Within SCC-DFTB (tight binding), silicon clathrate VIII (remark: doubtful) is found to have a mean electron effective mass of 0.64 m_e. Measurements on Si (Fd-3m) find an electron mass of 0.26 mₑ (a conductivity mass). MnSe (P63/mmc) (-0.5% uniaxial strain along [0001]) was studied in r2SCAN, where its net magnetic moment equals 0.0 μB/atom. Within WC, orthorhombic NiAuB (Pmn21) (on the lattice of PdNiB) is found to have a density of states within about 0.2 eV of the Fermi level of 0.220 states/eV per atom. orthorhombic Zn4Se2TeS (Pmm2) was studied in HSE06, where its theoretical band gap equals 2.0 eV. Within PBEsol, orthorhombic Nb3HfO8 (Cmmm) (+1.6% uniaxial strain along [100], other dimensions held) is found to have a mean distance to the nearest neighbour of 2.044 Å, a shortest distance from Nb to its first shell of neighbours of 2.024 Å and a longest distance from Nb to its first shell of neighbours of 2.064 Å. cubic GeCO4 (F-43m) was studied in PBE, where its formation energy equals -0.9 eV/atom. trigonal Zr2WNbSe8 (P3m1) (at 6 GPa) was studied in PBE+D3(BJ), where its lattice constant a equals 3.421 Å, its lattice constant c equals 24.02 Å, its density equals 7.442 g/cm³, its mean distance to the nearest neighbour equals 2.597 Å and its mean distance from the Zr site to its 6 nearest neighbours equals 2.631 Å. Within PBE, tetragonal Ti2HfBa3O9 (P4/mmm) is found to have a theoretical smallest direct gap of 1.976 eV. Within rev-vdW-DF2, monoclinic Ta2W2STe7 (Cm) is found to have a volume of 25 Å³/atom. Within r2SCAN, Mg3ZnTe4 (Cmmm) (+3% uniaxial strain along [001]) is found to have an energy relative to the unstrained cell of 5.229 meV/atom and a uniaxial stress, positive in tension of 2.115 GPa. Within r2SCAN, WMn (R-3m) (remark: not the ground state; doubtful: it includes the strain energy of another functional's geometry) is found to have an energy relative to the Cmmm structure of 228.4 meV/atom. Within PBE, orthorhombic Mn4Sc2Nd2Ge7 (Fmm2) (remark: 4f levels left out) is found to have a theoretical gap between filled and empty bands at the mesh's k-points, which can be wider than the band gap (0 if under 0.1 eV) of 0.00 eV. Within PBEsol, a sheet of GeSe (+1% biaxial strain in its plane) is found to have an ionization energy of 4.4 eV. trigonal HfWCr2N4 (P3m1) (-1% biaxial strain in the (0001) plane) was studied in PBEsol (remark: doubtful), where its volume equals 9 Å³/atom. Within PBE+U, orthorhombic CrHgO2 (Pnma) is found to have a net magnetic moment of 0.0 μB/atom. hexagonal GaBNP (P-6m2) was studied in PBE+D3(BJ), where its lattice constant a equals 3.201 Å, its lattice constant c equals 6.965 Å, its density equals 3.372 g/cm³, its mean distance to the nearest neighbour equals 1.848 Å, its shortest distance from B to its first shell of neighbours equals 1.848 Å and its longest distance from B to its first shell of neighbours equals 1.848 Å. orthorhombic WTa2CN2 (Amm2) (+3% uniaxial strain along [010], other dimensions held) was studied in PET-OMAD-S (machine-learned potential), where its energy relative to the unstrained cell equals 16.93 meV/atom and its uniaxial stress, positive in tension equals 15.32 GPa. Within PBE+D3(BJ), Re2S3Se (R3m) (on the lattice of W2S3Se) is found to have a density of states within about 0.2 eV of the Fermi level of 0.791 states/eV per atom, a spin polarisation near the Fermi level of 14.50 % and a largest spin moment on one atom of 0.349 μB. Within r2SCAN, tetragonal TlAuCs2I6 (P4/mmm) (at 2 GPa) is found to have a change in volume of -8.620 %. Within MACE-MPA-0 (machine-learned potential), monoclinic Ti5ZrC2N2 (C2) is found to have a lowest optical phonon at the zone centre (negative if imaginary) of 161.0 cm⁻¹. rhombohedral NiClI (R3m) (at 4 GPa) was studied in PBE+D3(BJ), where its volume equals 21 Å³/atom. tetragonal Al2PAs (P-4m2) (+5.4% shear strain between [100] and [001]) was studied in PET-MAD-S 1.6 (machine-learned potential) (remark: without LO-TO splitting), where its highest zone-center phonon frequency equals 418 cm-1. Within PBE, orthorhombic Fe2PrTbSi4 (Immm) is found to have a formation energy of -0.5 eV/atom. Lu2Ni3Si5 (Ibam) (+2% uniaxial strain along [010], other dimensions held) was studied in PET-OMat-S (machine-learned potential), where its energy relative to the unstrained cell equals 3.817 meV/atom and its uniaxial stress, positive in tension equals 4.072 GPa. Fe2GaAs (P21) was studied in LDA, where its density of states within about 0.2 eV of the Fermi level equals 1.115 states/eV per atom. CdLu2S4 thiospinel (+0.8% biaxial strain in the (001) plane) was studied in PBE, where its volume equals 25 Å³/atom. In experiments on unstrained CdLu2S4 (Fd-3m), the volume is 23.41 Å³/atom (diffraction). orthorhombic Pt2GeSi (Pmc21) (+2% biaxial strain in the (001) plane) was studied in PET-OMat-S (machine-learned potential), where its volume equals 16 Å³/atom. O3-sodium cobalt oxide (R-3m) (+1% uniaxial strain along [1-100]) was studied in PBEsol (remark: without LO-TO splitting), where its highest zone-center phonon frequency equals 573 cm-1. When unstrained NaCoO2 (R-3m) is measured, the highest zone-centre phonon is 586 cm⁻¹ (powder, Raman scattering). Within PBEsol, kesterite Cu2ZnSnSe4 (I-4) (+1.5% biaxial strain in the (001) plane) is found to have a lattice constant a of 5.744 Å, a lattice constant c of 11.10 Å, a density of 5.688 g/cm³, a mean distance to the nearest neighbour of 2.428 Å, a shortest distance from Se to its first shell of neighbours of 2.393 Å and a longest distance from Se to its first shell of neighbours of 2.599 Å. Experimentally, Cu2ZnSnSe4 (tetragonal, I-4) has a = 5.688, c = 11.347 Å (single crystal, grown by Bridgman method) and a density of 5.671 g/cm³ (single crystal, grown by Bridgman method, X-ray density). trigonal W3Hf3Si2C4 (P3m1) was studied in SCAN, where its density of states within about 0.4 eV of the Fermi level equals 0.426 states/eV per atom. Within PBE, orthorhombic Ga2In3PAs4 (Imm2) (+2.25% shear strain between [001] and [010]) is found to have an energy relative to the unstrained cell of 1.630 meV/atom and a shear stress of 0.871 GPa. cubic TiScLa2O6 (Fm-3m) was studied in r2SCAN, where its density of states within about 0.2 eV of the Fermi level equals 0.458 states/eV per atom.